Computed values

Lu2S3 (C2/c)
functional: PET-OMat-S+D3(BJ) (machine-learned potential)
average volume per atom: 23 Å^3/atom

Na3NbSe4 (I-43m)
functional: DFT (LDA)
average volume per atom: 23 Å^3/atom

TiNb$_4$ (R-3m)
functional: DFT (LDA)
average volume per atom: 17 Å^3/atom

BaIrAsO$_6$ (P312)
functional: DFT-PBEsol
average volume per atom: 14 Å^3/atom

AgAlS$_2$ (P3m1)
functional: DFT-r2SCAN
average volume per atom: 18 Å^3/atom
measured: volume 18.14 Å³/atom (diffraction)

CsYSnCl$_6$ (P312), (0001) biaxial strain, ε = -1.5%
functional: DFT-r2SCAN
average volume per atom: 38 Å^3/atom

BiAlSe3 (R3m)
functional: DFT (LDA)
average volume per atom: 24 Å^3/atom

Pd
functional: AM05
average volume per atom: 14 Å^3/atom
measured: volume 14.75 Å³/atom (diffraction)